Computed values

Mg2SiO4 [I-42d] | DFT-r2SCAN | E_form: -3.1 eV per atom; vs measured: Mg2SiO4 (Pnma): formation enthalpy = -520.02 kcal/mol, or -3.2215 eV/atom (298.15 K)
SrCa2PbTe2Se2 [P2/m] | GW (G₀W₀@PBEsol) | theoretical bandgap: 2.7 eV
manganese phosphide (Mn2P) [I4/mcm], strained +3.6% in shear between [001] and [110] | DFT (LDA) | DOS within ~0.2 eV of EF: 1.164 states/eV per atom | strain energy per atom: 4.580 meV per atom | τ: 3.900 GPa
ordered Na0.4K0.6Br [C2/m] | GW (G₀W₀@r²SCAN) | theoretical direct gap Eg,dir: 6.933 eV
MgSnS3 [R-3] | HLE17 | theoretical direct gap Eg,dir: 1.710 eV
wolframite-type MgMoO4 | DFT-r2SCAN | lowest zone-centre optic mode frequency (negative when imaginary): 110.0 cm-1
zirconium ruthenium silicide (ZrRu2Si) [Fm-3m], at 6 GPa | DFT-HSE06 | theoretical direct gap Eg,dir: 1.024 eV
magnesium aluminum indium sulfide (MgAlInS4) [P222] | DFT-r2SCAN | calculated density: 2.963 g/cm3 | average nearest-neighbour interatomic distance: 2.324 Å | lattice parameter along the a axis: 5.159 Å | unit cell dimension b: 5.568 Å | c lattice constant: 5.742 Å | average bond length from In to its 4 closest atoms: 2.478 Å
ordered In0.25Al0.75N [Pmm2] | SevenNet-l3i5 (machine-learned potential) | V/N: 12 A^3/atom
intermetallic MgIr3 [Imm2], at 3 GPa | HISS+SOC | DOS within ~0.2 eV of EF: 0.358 states/eV per atom | avg. Fermi velocity vF: 6.545 10⁵ m/s
PtGe2 [Pnnm] | TPSS | DOS within ~0.4 eV of EF: 0.374 states/eV per atom
β-Li3N [P63/mmc] | DFT-HSE06 | calculated density: 1.739 g/cm3 | average nearest-neighbour interatomic distance: 2.037 Å | lattice parameter along the a axis: 3.506 Å | c lattice constant: 6.248 Å | average bond length from N to its 11 closest atoms: 2.175 Å; vs measured: a = 3.552, c = 6.311 Å (powder, 293 K); Li3N (P6/mmm): density = 1.27 g/cm³
tin selenide (Sn3Se4) [Pbam] | PET-MAD-S 1.6 (machine-learned potential) (remark: doubtful: it relaxed to a cell whose proportions differ from the given one's by over 8%; without LO-TO splitting) | ω_max(Γ): 210 cm-1
intermetallic BaPt3Ag2 [P6/mmm] | DFT-PBEsol | E_form: -0.4 eV per atom
intermetallic BaPtAl2 [R-3m] | DFT-PBEsol | bulk modulus: 62 GPa
cubic perovskite CsHgF3 [Pm-3m], -3.6% biaxial strain in the (111) plane | DFT (LDA) | electron effective mass m*: 0.32 m0
InGa4As4Bi [Imm2] | DFT-r2SCAN | lowest zone-centre optic mode frequency (negative when imaginary): 36.86 cm-1 | κl,avg (300 K): 10.88 W/m-K | average κL at 300 K (isotopically pure): 10.99 W/m-K
HfZrCu4 [F-43m] | MACE-MPA-0 (machine-learned potential) | E_form: -0.1 eV per atom
ordered PbS0.25Se0.5Te0.25 [R3m] | rSCAN | theoretical direct gap Eg,dir: 0.784 eV
ZnAl2O4 spinel, -1% (001) biaxial strain | DFT-PBEsol | theoretical bandgap: 4.0 eV
CdZnGeSe4 [I-4], uniaxial strain ∥ [100]: -1.2% | DFT-r2SCAN (remark: without LO-TO splitting) | ω_max(Γ): 281 cm-1
tin bismuth telluride (SnBiTe3) [R-3] | r²SCAN+D3(BJ) | E_form: -0.2 eV per atom
intermetallic Y2RhCdAl4 [Amm2] | DFT-PBEsol (remark: without LO-TO splitting) | ω_max(Γ): 386 cm-1
Ni3AgN [Pm-3m], +1.5% biaxial strain in the (001) plane | DFT-r2SCAN (remark: without LO-TO splitting) | ω_max(Γ): 580 cm-1
YTl2BiSe3S [Pm] | DFT-PBEsol | V/N: 28 A^3/atom
tin hafnium oxide (SnHf4O9) [C2] | MACE-MPA-0 (machine-learned potential) | lowest zone-centre optic mode frequency (negative when imaginary): -26.40 cm-1
intermetallic TiRu2RhAl2 [Cmmm] | DFT-HSE06 (remark: without LO-TO splitting) | ω_max(Γ): 352 cm-1
ordered Sn0.25Ge0.5Si0.25O2 [Immm] | DSH | theoretical direct gap Eg,dir: 5.596 eV
potassium gold selenide (KAuSe2) [P4/mbm], -3% (100) biaxial strain | BEEF-vdW (remark: without LO-TO splitting) | ω_max(Γ): 215 cm-1; vs measured: unstrained KAuSe2 (P4/mbm): highest zone-centre phonon = 231 cm⁻¹ (far-infrared absorption)
ordered Cs0.5Rb0.5LiSe [P4mm] | PET-OMat-S (machine-learned potential) | C44: 10.12 GPa | Hill-averaged Poisson ratio: 0.236 | vL (polycrystal): 2.979 km/s | aggregate shear-wave velocity VS: 1.751 km/s | Debye temperature (elastic): 188.5 K
Sr4N2HBr [R-3m] | DFT-PBEsol | static relative permittivity: 18
barium tin iodide (BaSn2I6) [R-3m] | r²SCAN+rVV10 | electron effective mass m*: 0.38 m0